Calculated properties

With PBEsol, we obtain for B2 RhAl (Pm-3m) (remark: doubtful) a density of states within about 0.2 eV of the Fermi energy of 0.257 states/eV per atom.
Calculations on a 2D form of NbSe$_2$ (in-plane uniaxial ε = +0.5%, ⊥ shortest lattice translation) with PBE yield a density of states within about 0.2 eV of the Fermi energy of 0.910 states/eV per atom, a strain energy of 0.170 meV per atom and a 2D uniaxial stress σ (positive in tension) of 0.389 N/m.
Calculations on Co (#225) with PBE yield a density of states within about 0.2 eV of the Fermi energy of 1.179 states/eV per atom, a mean Fermi velocity ⟨v$_F$⟩ of 3.729 10⁵ m/s, a spin polarization near the Fermi level of -73.56 %, a Hill-averaged shear modulus G$_H$ of 102.0 GPa, an E$_{Hill}$ of 263.4 GPa and an elastic constant C$_{11}$ of 291.0 GPa. When it is measured, the Young's modulus is 199.7 GPa (β (fcc), 298 K) and the C11 is 225 GPa (298 K). When Co (P63/mmc) is measured, the shear modulus is 80 GPa (298 K).
With PBE, we obtain for Fe2Co3Ga (P4/mmm) (-1.5% biaxial strain in the (100) plane) a density of states within about 0.2 eV of the Fermi energy of 0.558 states/eV per atom, a spin polarization near the Fermi level of -39.28 % and a largest local magnetic moment (spin contribution) of 2.659 Bohr magnetons.
With PBE, we obtain for rocksalt SmO (at 12 GPa) a density of states within about 0.2 eV of the Fermi energy of 3.175 states/eV per atom, a mean Fermi velocity ⟨v$_F$⟩ of 0.664 10⁵ m/s, a spin polarization near the Fermi level of 94.90 % and a largest local magnetic moment (spin contribution) of 5.454 Bohr magnetons.
With TPSS, we obtain for CsHgSe (#63) a density of states within about 0.2 eV of the Fermi energy of 1.158 states/eV per atom.
Calculations on In2AlGaSe6 (R3) with r2SCAN (remark: doubtful) yield a density of states within about 0.2 eV of the Fermi energy of 0.011 states/eV per atom.
Calculations on NbWCo$_6$ (#187) (+1.2% (0001) biaxial strain) with r2SCAN+rVV10 yield a density of states within about 0.2 eV of the Fermi energy of 0.904 states/eV per atom.
Calculations on Cd$_6$Sb$_3$As (#166) with r2SCAN+rVV10 yield a density of states within about 0.2 eV of the Fermi energy of 0.281 states/eV per atom.
With revPBE, we obtain for AgAu2 (Immm) (-3% biaxial strain in the (001) plane) a density of states within about 0.2 eV of the Fermi energy of 0.274 states/eV per atom and a mean Fermi velocity ⟨v$_F$⟩ of 11.97 10⁵ m/s.
Calculations on Ag$_3$Sb (#187) with PBE yield a density of states within about 0.2 eV of the Fermi energy of 0.340 states/eV per atom.
With PBE, we obtain for Zn$_4$ZrN$_2$As$_2$ (#123) (remark: doubtful) a density of states within about 0.2 eV of the Fermi energy of 0.122 states/eV per atom.
Calculations on SnNbMoSe$_6$ (#156) (in the SnVMoSe$_6$ lattice) with rev-vdW-DF2 yield a density of states within about 0.2 eV of the Fermi energy of 0.417 states/eV per atom.
Calculations on HfMoCN (#160) with PBE yield a density of states within about 0.2 eV of the Fermi energy of 0.396 states/eV per atom and a mean Fermi velocity ⟨v$_F$⟩ of 4.998 10⁵ m/s.
Calculations on TaW$_3$ (#40) with LDA (VWN) yield a density of states within about 0.2 eV of the Fermi energy of 0.645 states/eV per atom.
With PBEsol, we obtain for Sn$_2$CGe (#186) (+2% (0001) biaxial strain, out-of-plane dimension fixed) a density of states within about 0.2 eV of the Fermi energy of 0.194 states/eV per atom, a strain energy of 8.296 meV per atom and an average of the two in-plane principal stresses (tension taken as positive) of 2.988 GPa.
Calculations on Nb$_2$CSi (#59) (at 12 GPa) with LDA (VWN) yield a density of states within about 0.2 eV of the Fermi energy of 0.573 states/eV per atom.
With PBEsol, we obtain for Sr2NbTiO6 (P4/mmm) (+1.5% biaxial strain in the (001) plane) a density of states within about 0.2 eV of the Fermi energy of 0.203 states/eV per atom, a strain energy of 7.019 meV per atom and an average of the two in-plane principal stresses (tension taken as positive) of 5.804 GPa.
Calculations on CSi$_3$ (#115) with PW91 yield a density of states within about 0.2 eV of the Fermi energy of 0.130 states/eV per atom.
Calculations on PtPdSi (#156) with TPSS yield a density of states within about 0.2 eV of the Fermi energy of 0.280 states/eV per atom.
With r2SCAN, we obtain for CuIn$_2$GeO$_6$ (#187) (+3% (11$\bar{2}$0) biaxial strain) (remark: doubtful) a density of states within about 0.2 eV of the Fermi energy of 0.097 states/eV per atom and a spin polarization near the Fermi level of -27.27 %.
Calculations on rocksalt TiC with LDA yield a density of states within about 0.2 eV of the Fermi energy of 0.155 states/eV per atom and a mean Fermi velocity ⟨v$_F$⟩ of 5.523 10⁵ m/s.
With LDA, we obtain for ZrNbF6 (Fm-3m) (+1% biaxial strain in the (111) plane) a density of states within about 0.2 eV of the Fermi energy of 0.888 states/eV per atom, a strain energy of -0.165 meV per atom and an average of the two in-plane principal stresses (tension taken as positive) of -0.150 GPa.
Calculations on Cd2Si2As3I3 (Cm) (on the lattice of Cd2Si2As3Br3) with revPBE yield a density of states within about 0.2 eV of the Fermi energy of 0.278 states/eV per atom.